At the r2SCAN level, Na2ZnSi2O6 (Fdd2) shows an atomic volume of 13 Å³ per atom. When Na2ZnSi2O6 (Fdd2) is measured, the volume is 12.87 Å³/atom (diffraction).
According to r2SCAN+U, CoGeO3 (R3c) has an atomic volume of 10 Å³ per atom. When CoGeO3 (C2/c) is measured, the volume is 11.11 Å³/atom (diffraction).
At the r2SCAN level, Sc5MnGe3 (P63/mcm) shows an atomic volume of 19 Å³ per atom.
At the r2SCAN level, Y2Co9Ni6Cu2 (C2/m) shows an atomic volume of 13 Å³ per atom.
At the r2SCAN+rVV10 level, InSn2I5 (I4/mcm) shows an atomic volume of 37 Å³ per atom.
At the r2SCAN level, UOs2P2 (I4/mmm) shows an atomic volume of 16 Å³ per atom.
At the PBEsol level, Li7PH4 (I4/mmm) shows an atomic volume of 10 Å³ per atom.
At the r2SCAN level, NbNiOs2 (P4/mmm) shows an atomic volume of 14 Å³ per atom.
According to r2SCAN+U, K2MnMo2O8 (P1) has an atomic volume of 17 Å³ per atom.
According to r2SCAN+rVV10, Ca2BeP2 (Ibam) has an atomic volume of 20 Å³ per atom.
According to HSE06, Sr2AgO3 (Immm) has an atomic volume of 16 Å³ per atom.
According to PBE, Hf3AuN (Pm-3m) has an atomic volume of 17 Å³ per atom.